DFT results

compound	symmetry	case	method	result	expt.
MgIn3	Pm-3m	-	PBEsol	lattice constant a 4.571 Å; density 6.410 g/cm³; mean distance to the nearest neighbour 3.232 Å	a = 4.6 Å (L1_2 (AuCu3 type))
CuZr	Pm-3m	-1% biaxial strain in the (111) plane	PBEsol	lattice constant a 3.215 Å; density 7.738 g/cm³; mean distance to the nearest neighbour 2.771 Å; shortest distance from Cu to its first shell of neighbours 2.771 Å; longest distance from Cu to its first shell of neighbours 2.822 Å; strain normal to the (111) plane 1.042 %	unstrained CuZr (amorphous): density = 7.3 g/cm³ (metallic glass); unstrained CuZr (Pm-3m): a = 3.262 Å (experimental value quoted from Pearson's handbook)
TiMoSe2Te2	P-6m2	+0.8% biaxial strain parallel to (0001)	PBE+D3(BJ)	volume 22.6 Å³ per atom	-
Gd3CrSb5	P63/mcm	-	PBE+U	largest spin moment on one atom 6.910 μB	-
RbI3	I4/mmm	-	PET-MAD-S 1.6 (machine-learned potential)	elastic constant C44 1.91 GPa; Poisson's ratio (Hill average) 0.345; longitudinal speed of sound in a polycrystal 1.999 km/s; transverse speed of sound in a polycrystal 0.973 km/s; elastic Debye temperature 92.68 K	-
TlPbI2Br	P4/mmm	under 3 GPa	PBEsol	volume 39.6 Å³ per atom	-
Mg3SSe2	I-4m2	-	PBE	bulk modulus 49 GPa	-
FeCoPtNi	Pmmm	shear strain of +5.4% between the [001] and [010] directions	revPBE	density of states within about 0.2 eV of the Fermi level 0.756 states/eV per atom; spin polarisation near the Fermi level -57.47 %; largest spin moment on one atom 3.015 μB; energy relative to the unstrained cell 14.36 meV/atom; shear stress 6.674 GPa	-